DFT results

Al₂Ag₂SSe₃ in C2, +2.4% uniaxial strain parallel to [100] by HSE → calculated smallest direct gap 2.461 eV
InSbSe₃ in Cmc2₁, -3% uniaxial strain parallel to [100] by DFT-LDA → calculated smallest direct gap 0.999 eV; vs measured: unstrained InSbSe3 (Pnma): band gap = 0.92 eV (optical measurement)
CaAs2O6 in P-31m by QSGW → calculated smallest direct gap 7.911 eV
YCsS₂ in P6₃/mmc by rMS-RPBEl → calculated smallest direct gap 3.186 eV
V₂MgO₆ in C2/m, -2.4% uniaxial strain parallel to [100] by evGW0@r2SCAN (remark: doubtful: a label or description may not fit the structure that was computed) → calculated smallest direct gap 5.530 eV
MgCa₂N₆C₆O₆ in R3̄ by DFT-LDA → calculated smallest direct gap 4.177 eV
β-GaS, applied [11̄00]–[0001] shear of +1.2% by HSE06+D3 → calculated smallest direct gap 2.816 eV, energy relative to the unstrained cell 0.058 meV/atom, shear stress 0.071 GPa; vs measured: unstrained GaS (P63/mmc): smallest direct gap = 2.79 eV (powder, diffuse reflectance)
Cd₂GeSiN₄ in I4̄ by evGW0@r2SCAN → calculated smallest direct gap 2.935 eV
Zn₃Cd₂MgTe₆ in P3m1 by HSE → calculated smallest direct gap 1.776 eV
AgTaO3 in R-3c by HSE → calculated smallest direct gap 3.569 eV
GeSi₂ in I4₁/amd by HSE → calculated smallest direct gap 1.082 eV
GeCu2O4 in Fddd, +2% biaxial strain in the (110) plane, other dimensions held by HSE → calculated smallest direct gap 3.645 eV, largest spin moment on one atom 0.761 μB, energy relative to the unstrained cell 6.770 meV/atom, mean in-plane stress, positive in tension 4.801 GPa; vs measured: unstrained GeCu2O4 (I41/amd): ordered moment = 0.89 μB (for Cu, 2 K, neutron powder diffraction)